With OFR2, we obtain for Co2MnSi (Fm-3m) (keeping the MnRh2Si lattice) a magnetic moment of 1.25 μB/atom. Experiment gives unstrained Co2MnSi (L2_1 full Heusler, Fm-3m) a saturation moment per atom of 1.275 μB.
With r2SCAN, we obtain for IrMnO4 (P2/m) (+2% biaxial strain in (100), no Poisson relaxation) (remark: doubtful) a magnetic moment of 0.33 μB/atom.